* HfTaSe4, 2D sheet, strained -3% along both in-plane axes: PBE calculated E_g 0.00 eV
* Hf3VO8 [C2/m, no. 12], +3% uniaxial strain parallel to [010]: PBEsol calculated E_g 0.00 eV
* Al3PAsSb [Cm], on the lattice of Ga3PAsSb: PBE calculated E_g 0.86 eV
* KLi2AuO2 [P1, no. 1]: HSE03 calculated E_g 3.35 eV
* PbBaZr2O6 [P4/mmm, no. 123]: SCAN calculated E_g 3.65 eV
* Ba2ZrTiO6 [P4/mmm], +2% uniaxial strain along [001], other dimensions held: PBEsol calculated E_g 2.21 eV [experiment: unstrained Ba2ZrTiO6 (alloy, Pm-3m): band gap 3.3 eV (diffuse reflectance)]
* Zn7Se2Te5 [R3m, no. 160], under biaxial strain of -2.4% in the (0001) plane: r²SCAN0 calculated E_g 2.36 eV
* Nb4S5Se3 [P3m1, no. 156], (0001) biaxial strain, ε_∥ = +3%, ε_⊥ = 0: r2SCAN calculated E_g 0.00 eV
* CuPt-ordered InGaSb2 [R3m], +1.5% biaxial strain in the (0001) plane: r2SCAN (remark: doubtful: so small a gap may close between the k-points) calculated E_g 0.09 eV [experiment: unstrained Ga0.5In0.5Sb (alloy, F-43m): band gap 0.34 eV]
* CrMn3Ge4 [R3]: PBEsol calculated E_g 0.00 eV
* W3PtSi5 [Imm2, no. 44]: LDA calculated E_g 0.00 eV
* 1T-hafnium diselenide, +0.8% uniaxial strain parallel to [11-20]: GW (G₀W₀@PBE) calculated E_g 0.89 eV [experiment: unstrained HfSe2 (P-3m1): band gap 1.24 eV (300 K, transmittance and thermoreflectance)]
* GeSi5 [P3m1, no. 156]: MS2 calculated E_g 0.96 eV
* WTi3Si4 [Pm, no. 6], +1% uniaxial strain parallel to [100]: PBEsol calculated E_g 0.00 eV
* zincblende indium arsenide, under biaxial strain of -1% in the (001) plane: r²SCAN+D4 calculated E_g 0.15 eV [experiment: unstrained InAs (zinc blende, F-43m): band gap 0.42 eV]
* shandite (Ni3Pb2S2), under biaxial strain of -1% in the (0001) plane: r2SCAN calculated E_g 0.00 eV